First-principles data

When undoped V2Sr3O8 (rhombohedral, R-3m) is measured, the optical gap is 3.85 eV (fundamental absorption boundary, optical absorption). When an Al atom occupying a vanadium lattice site ($\mathrm{Al_{V}}$) in V$_2$Sr$_3$O$_8$ (R$\bar{3}$m, no. 166) (12.5% Al substitution) is calculated with vdW-DF-cx (remark: doubtful: the cell's symmetry or starting geometry may have kept it from a lower structure), the computed maximum bandgap in the neighbourhood of the Fermi energy is 3.363 eV and the computed highest occupied to lowest unoccupied eigenvalue gap is 0.051 eV.

When a Si atom occupying a Cd lattice site ($\mathrm{Si_{Cd}}$) in SnCd$_2$O$_4$ (Pbam, no. 55) (1 out of 8) is calculated with HSE12, the computed maximum bandgap in the neighbourhood of the Fermi energy is 1.304 eV and the computed highest occupied to lowest unoccupied eigenvalue gap is 0.000 eV.

When a neutral Mg monovacancy ($\mathrm{V_{Mg}}$) (site 1 of 2) in ZnSn$_3$Mg$_2$O$_6$ (Pm, no. 6) (supercell of 24 atoms) is calculated with r2SCAN+D3(BJ) (remark: doubtful: the moment doesn't fit the electron count, so bands are partly filled on this k-mesh), the computed maximum bandgap in the neighbourhood of the Fermi energy is 0.696 eV and the computed highest occupied to lowest unoccupied eigenvalue gap is 0.000 eV.

We ran HSE06 on a neutral Hf monovacancy ($\mathrm{V_{Hf}}$) in HfSiC$_2$ (P$\bar{4}$m2, no. 115) (supercell of 32 atoms) and found that its computed maximum bandgap in the neighbourhood of the Fermi energy is 1.358 eV and its computed highest occupied to lowest unoccupied eigenvalue gap is 1.358 eV.

When neutral interstitial O ($\mathrm{O_{i}}$) in HfBa$_6$O$_8$ (Fm$\bar{3}$m, no. 225) (supercell of 30 atoms) is calculated with HSE06, the computed maximum bandgap in the neighbourhood of the Fermi energy is 4.074 eV and the computed highest occupied to lowest unoccupied eigenvalue gap is 4.074 eV.

As measured, undoped Hg2TeBr3 (P21/c) has a band gap of 2.03 eV (optical absorption edge). We ran HSE06+D3(BJ) on neutral antisite Te on the Hg sublattice ($\mathrm{Te_{Hg}}$) (4-fold site) in Hg$_2$TeBr$_3$ (P2$_1$/c, no. 14) (supercell of 24 atoms) and found that its computed maximum bandgap in the neighbourhood of the Fermi energy is 1.845 eV and its computed highest occupied to lowest unoccupied eigenvalue gap is 1.845 eV.

We ran HSE06 on a Bi atom occupying an As lattice site ($\mathrm{Bi_{As}}$) in chalcopyrite MgGeAs$_2$ (1 out of 16) and found that its computed maximum bandgap in the neighbourhood of the Fermi energy is 1.320 eV and its computed highest occupied to lowest unoccupied eigenvalue gap is 1.320 eV.

Measurements on undoped SnZnCu2Se4 (tetragonal, I-4) find a band gap of 1.0 eV. When a Zr atom occupying a Sn lattice site ($\mathrm{Zr_{Sn}}$) in kesterite SnZnCu$_2$Se$_4$ (I$\bar{4}$, no. 82) (1 out of 5) is calculated with r2SCAN+D3(BJ)-ATM, the computed maximum bandgap in the neighbourhood of the Fermi energy is 0.381 eV and the computed highest occupied to lowest unoccupied eigenvalue gap is 0.381 eV.

We ran LDA on a N atom occupying an O lattice site ($\mathrm{N_{O}}$) (site 1 of 3) in Al$_4$CaSrO$_8$ (Imm2, no. 44) (1 out of 24) and found that its computed maximum bandgap in the neighbourhood of the Fermi energy is 2.982 eV and its computed highest occupied to lowest unoccupied eigenvalue gap is 0.636 eV.

We ran PBEsol+SOC on a Ti atom occupying a Mo lattice site ($\mathrm{Ti_{Mo}}$) in scheelite-type MoSrO$_4$ (1 out of 4) and found that its computed maximum bandgap in the neighbourhood of the Fermi energy is 3.210 eV and its computed highest occupied to lowest unoccupied eigenvalue gap is 0.045 eV.

Measurements on Li2O (Fm-3m) find a band gap of 8.0 eV. When anticotunnite Li$_2$O is calculated with r2SCAN0+SOC, the computed maximum bandgap in the neighbourhood of the Fermi energy is 9.027 eV and the computed highest occupied to lowest unoccupied eigenvalue gap is 9.027 eV.

When a neutral O monovacancy ($\mathrm{V_{O}}$) (site 3 of 4) in monazite-type CaSO$_4$ (supercell of 24 atoms) is calculated with HSE06, the computed maximum bandgap in the neighbourhood of the Fermi energy is 6.909 eV and the computed highest occupied to lowest unoccupied eigenvalue gap is 6.909 eV.

When neutral antisite Zr on the Hf sublattice ($\mathrm{Zr_{Hf}}$) in ZrHfSSe$_3$ (P$\bar{3}$m1, no. 164) (supercell of 48 atoms) is calculated with HSE06+D3(BJ), the computed maximum bandgap in the neighbourhood of the Fermi energy is 0.965 eV and the computed highest occupied to lowest unoccupied eigenvalue gap is 0.965 eV.

We ran r2SCANh on Na4MoN2O2 (P-1) and found that its computed maximum bandgap in the neighbourhood of the Fermi energy is 3.381 eV and its computed highest occupied to lowest unoccupied eigenvalue gap is 3.381 eV.

When AlAgMg$_2$S$_4$ (I$\bar{4}$2m, no. 121) is calculated with HSE06+SOC, the computed maximum bandgap in the neighbourhood of the Fermi energy is 3.558 eV and the computed highest occupied to lowest unoccupied eigenvalue gap is 3.558 eV.

We ran r2SCAN+D3(BJ)-ATM on a neutral oxygen monovacancy (V_O) (next to 2 Hf and 1 Ir) in Hf2WIrO8 (Cmmm) (24-atom cell) and found that its computed maximum bandgap in the neighbourhood of the Fermi energy is 0.551 eV and its computed highest occupied to lowest unoccupied eigenvalue gap is 0.551 eV.

When ZnMgSSe (Pm, no. 6) is calculated with r²SCAN, the computed maximum bandgap in the neighbourhood of the Fermi energy is 2.608 eV and the computed highest occupied to lowest unoccupied eigenvalue gap is 2.608 eV.

Experiment gives undoped TiMgO3 (geikielite, R-3) a band gap of 3.7 eV. We ran mBJ on a Bi atom occupying a Ti lattice site ($\mathrm{Bi_{Ti}}$) in LiNbO3-type TiMgO$_3$ (1 out of 8) and found that its computed maximum bandgap in the neighbourhood of the Fermi energy is 1.623 eV and its computed highest occupied to lowest unoccupied eigenvalue gap is 0.581 eV.

When Pb substituting for Mg in Mg2C (Fm-3m) (1 in 32) is calculated with DD-PBE0 (remark: doubtful: the moment doesn't fit the electron count, so bands are partly filled on this k-mesh), the computed maximum bandgap in the neighbourhood of the Fermi energy is 0.470 eV, the computed highest occupied to lowest unoccupied eigenvalue gap is 0.000 eV, the net spin magnetisation per cell is 0.750 Bohr magnetons and the largest atomic spin magnetic moment is 0.113 Bohr magnetons.

When neutral antisite Al on the Ga sublattice ($\mathrm{Al_{Ga}}$) (site 4 of 4) in Al$_2$Ga$_4$InAs$_7$ (R3m, no. 160) (supercell of 42 atoms) is calculated with HSE06, the computed maximum bandgap in the neighbourhood of the Fermi energy is 1.142 eV and the computed highest occupied to lowest unoccupied eigenvalue gap is 1.142 eV.

We ran DSH on UCs$_2$O$_2$Cl$_4$ (C2/m, no. 12) and found that its computed maximum bandgap in the neighbourhood of the Fermi energy is 7.053 eV and its computed highest occupied to lowest unoccupied eigenvalue gap is 7.053 eV.

We ran HLE17 on AlLiRb$_2$F$_6$ (P$\bar{3}$m1, no. 164) and found that its computed maximum bandgap in the neighbourhood of the Fermi energy is 9.270 eV and its computed highest occupied to lowest unoccupied eigenvalue gap is 9.270 eV.

When AlTl$_2$NaF$_6$ (Fm$\bar{3}$m, no. 225) is calculated with LDA, the computed maximum bandgap in the neighbourhood of the Fermi energy is 4.253 eV and the computed highest occupied to lowest unoccupied eigenvalue gap is 4.253 eV.

We ran MS-B86bl on a N atom occupying an O lattice site ($\mathrm{N_{O}}$) (site 6 of 8) in ZnCd$_2$MgO$_4$ (Cm, no. 8) (6.25% N substitution) and found that its computed maximum bandgap in the neighbourhood of the Fermi energy is 0.617 eV and its computed highest occupied to lowest unoccupied eigenvalue gap is 0.617 eV.

We ran HSE06 on H$_4$CoO$_2$Br$_2$ (C2/m, no. 12) (remark: doubtful) and found that its computed maximum bandgap in the neighbourhood of the Fermi energy is 4.021 eV.

As measured, undoped MgGeO3 (Pbca) has an optical gap of 5.68 eV (polycrystal, 295 K, diffuse reflectance). We ran DD-RSH-CAM on an Au atom occupying a Ge lattice site ($\mathrm{Au_{Ge}}$) in MgGeO$_3$ ilmenite (1 out of 14) (remark: doubtful) and found that its computed maximum bandgap in the neighbourhood of the Fermi energy is 4.453 eV.

We ran HSE06 on Sn substituting for P (site 1 of 8) in Ga5Al3P8 (Pm) (1 in 16) (remark: doubtful: a missing or small moment may come from starting with too little spin, or none) and found that its computed maximum bandgap in the neighbourhood of the Fermi energy is 0.855 eV, its net spin magnetisation per cell is 0.000 Bohr magnetons and its largest atomic spin magnetic moment is 0.000 Bohr magnetons.

When a Pd atom occupying a Ga lattice site ($\mathrm{Pd_{Ga}}$) in Ga$_2$Se$_2$Te (I4$_1$md, no. 109) (1 out of 12) is calculated with GGA-PBEsol (remark: doubtful: the moment doesn't fit the electron count, so bands are partly filled on this k-mesh), the computed maximum bandgap in the neighbourhood of the Fermi energy is 0.892 eV and the computed highest occupied to lowest unoccupied eigenvalue gap is 0.000 eV.

We ran HSE06 on GaSc$_2$Y$_3$N$_6$ (Cm, no. 8) and found that its computed maximum bandgap in the neighbourhood of the Fermi energy is 1.687 eV and its computed highest occupied to lowest unoccupied eigenvalue gap is 1.687 eV.

When Cl_S in W2SSeTe2 (P3m1, no. 156) (1 in 4) is calculated with HSE06+D3(BJ), the computed maximum bandgap in the neighbourhood of the Fermi energy is 0.369 eV and the computed highest occupied to lowest unoccupied eigenvalue gap is 0.000 eV.

When a B atom occupying a Si lattice site ($\mathrm{B_{Si}}$) in ZrHf$_2$SiC$_4$ (P3m1, no. 156) (1 out of 4) is calculated with HSE06+SOC, the computed maximum bandgap in the neighbourhood of the Fermi energy is 0.717 eV, the computed highest occupied to lowest unoccupied eigenvalue gap is 0.717 eV, the net spin magnetisation per cell is 0.999 Bohr magnetons, the largest atomic spin magnetic moment is 0.298 Bohr magnetons and the magnitude of the largest atomic orbital magnetic moment is 0.001 Bohr magnetons.

When MnLaSbO$_6$ (P312, no. 149) is calculated with HISS, the computed maximum bandgap in the neighbourhood of the Fermi energy is 4.866 eV, the computed highest occupied to lowest unoccupied eigenvalue gap is 4.866 eV and the largest atomic spin magnetic moment is 2.799 Bohr magnetons.